Simulation summary

RPBE gives β-Ag2Te [P21/c] a volume of 24.7 Å³/atom. In experiments on it, the volume is 22.56 Å³/atom (297 K, diffraction).

vdW-DF2 predicts that In1 K1 S2 [C2/c, monoclinic] has a volume of 30.2 Å³/atom. Measurements on it find a volume of 27.91 Å³/atom (diffraction).

PBE predicts that Na2ZnGe2Se6 [I4/mcm] has a volume of 27.5 Å³/atom. In experiments on Na2ZnGe2Se6 (I4/mcm), the volume is 25.62 Å³/atom (293 K, diffraction).

OFR2 predicts that Ca1 Zn2 [Imma, orthorhombic] has a volume of 20.0 Å³/atom.

MACE-MPA-0 (a learned potential that was trained on PBE), at its own relaxed structure and not DFT's predicts that B2 LuIr [Pm-3m] has a volume of 18.9 Å³/atom. Experiment gives LuIr (Pm-3m) a volume of 18.50 Å³/atom (diffraction).

vdW-DF3-opt2 predicts that CsSc(SeO3)2 [Pnma] has a volume of 16.9 Å³/atom. Measurements on it find a volume of 17.12 Å³/atom (298 K, diffraction).

HSE06 gives Pd(IO3)2 [Pbca] a volume of 16.3 Å³/atom. In the lab, it shows a volume of 14.76 Å³/atom (293 K, diffraction).

r2SCAN predicts that Sn2P2Se6 [P21/c] has a volume of 27.0 Å³/atom. Measurements on it find a volume of 25.23 Å³/atom (diffraction).

BEEF-vdW predicts that B2 ScAg [Pm-3m] has a volume of 20.7 Å³/atom. Experimentally, ScAg (Pm-3m) has a volume of 19.86 Å³/atom (diffraction).

r²SCAN0 predicts that galena (PbS) has a volume of 26.4 Å³/atom. In experiments on PbS (Fm-3m), the volume is 25.86 Å³/atom (120 K, diffraction).

BEEF-vdW gives Cu2 Sc1 [I4/mmm, tetragonal] a volume of 15.6 Å³/atom.

AM05 predicts that delta-Er2S3 [P21/m] has a volume of 22.5 Å³/atom. Measurements on Er2S3 (P21/m) find a volume of 22.95 Å³/atom (diffraction).